DFT results

When HgGaBr4 (space group P-1) (at 4.5 gigapascals) is calculated with rVV10, the volume is 26.5 Å³ per atom.
When ZrMnZn4 (space group F-43m) is calculated with HSE12s (remark: doubtful), the volume is 16.6 Å³ per atom.
We ran WC on calcium peroxide (CaO2) (space group C2/c) (+3% uniaxial strain parallel to [010]) and found that its volume is 12.3 Å³ per atom.
We ran r2SCAN+rVV10 on In5Al3N8 (space group Cm) and found that its volume is 13.4 Å³ per atom.
We ran rev-vdW-DF2 on BTe (space group R-3m) and found that its volume is 20.8 Å³ per atom.
When La2AgSi (space group Fm-3m) is calculated with MACE-MPA-0 (machine-learned potential), the volume is 26.3 Å³ per atom.
We ran DFT (LDA) on CdZn4S4Te (space group R3m) and found that its volume is 21.4 Å³ per atom.
When Al5N2P3 (space group R3m) is calculated with HSE03, the volume is 16.1 Å³ per atom.
When La2SeSAt2 (space group Cm) is calculated with HSE06+D3(BJ), the volume is 35.5 Å³ per atom.
We ran PET-OMat-S (machine-learned potential) on NbWAsP (space group Imm2) and found that its volume is 16.3 Å³ per atom.
When FrCsAgInCl6 (space group F-43m) is calculated with PET-MAD-S 1.6 (machine-learned potential), the volume is 29.1 Å³ per atom.
We ran SOGGA on Sc2InAl2N5 (space group R3m) and found that its volume is 10.3 Å³ per atom.
When Ba2ZrTiO6 (space group Fm-3m) is calculated with TM, the volume is 13.8 Å³ per atom.
When RhPtNiAl3 (space group P4mm) is calculated with DFT (LDA), the volume is 12.8 Å³ per atom.
When Mg3CdS4 (space group Cmmm) is calculated with DFT (PBEsol), the volume is 18.0 Å³ per atom.
When lanthanum indate (LaInO3) (space group R-3c) is calculated with DFT (LDA), the volume is 13.5 Å³ per atom. In experiments on LaInO3 (Pnma), the volume is 13.97 Å³/atom (295 K, diffraction).
We ran PET-MAD-S 1.6 (machine-learned potential) on Ag4SiGeS6 (space group Cm) and found that its volume is 21.7 Å³ per atom.
When MoRh2 (space group Cmcm) is calculated with DFT (PBEsol), the volume is 14.0 Å³ per atom.
When Mo2RhAl (space group Pmmm) is calculated with PET-OMAD-S (machine-learned potential), the volume is 14.5 Å³ per atom.
We ran DFT (r2SCAN) on HfTa2NbC4 (space group Pmmm) and found that its volume is 11.4 Å³ per atom.
When TiNiPd2 (space group P4/mmm) (at 9 gigapascals) is calculated with r2SCAN+rVV10, the volume is 13.0 Å³ per atom.
When LaLuCo2Si2 (space group Imma) is calculated with DFT (r2SCAN), the volume is 18.5 Å³ per atom.
When lanthanum scandate (LaScO3) (space group Imma) is calculated with DFT (r2SCAN), the volume is 13.3 Å³ per atom. Experimentally, LaScO3 (Pnma) has a volume of 13.31 Å³/atom (diffraction).
We ran r2SCAN+rVV10 on Ca3SrNb2O9 (space group P-3m1) and found that its volume is 14.9 Å³ per atom.
When Mg6NiPtPd4 (space group I4/mmm) (+1.6% uniaxial strain along [001]) is calculated with hybrid DFT (HSE06), the volume is 15.5 Å³ per atom.
We ran N12 on niobium monoxide (NbO) (space group Pm-3m) (+1% uniaxial strain parallel to [111]) and found that its volume is 12.2 Å³ per atom. Measurements on unstrained NbO (Pm-3m) find a volume of 12.44 Å³/atom (diffraction).
When Ca2BiBr (space group R-3m) (+2% uniaxial strain parallel to [0001]) is calculated with hybrid DFT (HSE06), the volume is 33.8 Å³ per atom.
When Nb4InGaC2 (space group P-6m2) is calculated with DFT (PBEsol), the volume is 14.8 Å³ per atom.
When ScPdCuGe2 (space group I-4m2) ((001) in-plane biaxial strain of -3.6%) is calculated with SevenNet-l3i5 (machine-learned potential), the volume is 16.1 Å³ per atom.
We ran rev-vdW-DF2 on Ti2InAl (space group I-4m2) and found that its volume is 17.9 Å³ per atom.
When β-magnesium silver antimonide ((100) in-plane biaxial strain of +2.25%) is calculated with SCAN, the volume is 22.5 Å³ per atom. In experiments on unstrained MgAgSb (I-4c2), the volume is 22.27 Å³/atom (diffraction).
When La4Ru4Si3Ge (space group I4mm) (at 1 GPa) is calculated with DFT (r2SCAN), the volume is 21.4 Å³ per atom.